Simulation summary

Calculations on ordered Sc0.5In0.5N (C2/m, no. 12) ((001) plane strained biaxially by -2.25%, remaining dimensions unchanged) with r2SCAN yield a hole mass (harmonic mean over directions) of 0.554 m_e.
With GFN1-xTB (tight binding), we obtain for GeSi2 (P-3m1, no. 164) a bulk modulus of 81 GPa.
With rev-vdW-DF2, we obtain for ordered Sn0.25Ge0.75Te (Pm, no. 6) a volume of 29.0 Å³/atom.
With rSCAN, we obtain for a sheet of SnPtS4 a calculated smallest direct gap of 2.019 eV.
Calculations on ZrAg (P4/nmm, no. 129) (at the lattice parameters of TiAg) with PBEsol (remark: without LO-TO splitting) yield a highest zone-center phonon frequency of 264 cm-1.
With PET-MAD-S 1.6 (machine-learned potential), we obtain for Nb5N6 (P63/mcm) (-2% biaxial strain in the (11-20) plane) an energy relative to the unstrained cell of 14.89 meV/atom and a mean in-plane stress, positive in tension of -10.95 GPa.
Calculations on CaMn2As2 (P-3m1, no. 164) ((0001) plane strained biaxially by +2%, remaining dimensions unchanged) with PBE yield a mean distance to the nearest neighbour of 2.577 Å, a shortest distance from Ca to its first shell of neighbours of 3.061 Å and a longest distance from Ca to its first shell of neighbours of 3.061 Å.
In the lab, LiAg (Pm-3m) shows a volume of 15.90 Å³/atom (diffraction). Calculations on CsCl-type LiAg (Pm-3m) with PBEsol yield a volume of 15.0 Å³/atom.
With LDA, we obtain for Mn2Ge2Se3Te (Pm) (-2.4% uniaxial strain along [100], other dimensions held) a net magnetic moment of 1.16 μB/atom.
With GFN1-xTB (tight binding), we obtain for ordered InP0.2As0.8 (I-4m2, no. 119) (+4.5% isotropic strain within the (001) plane) a volume of 28.3 Å³/atom.
With PBE, we obtain for LiInSi2O6 (Pmm2, no. 25) (remark: doubtful) a hole mass (harmonic mean over directions) of 1.495 m_e.
With LDA, we obtain for hexagonal cadmium(II) sulfide (remark: doubtful: it includes the strain energy of another functional's geometry) an energy relative to the zinc blende structure of -0.68 meV/atom.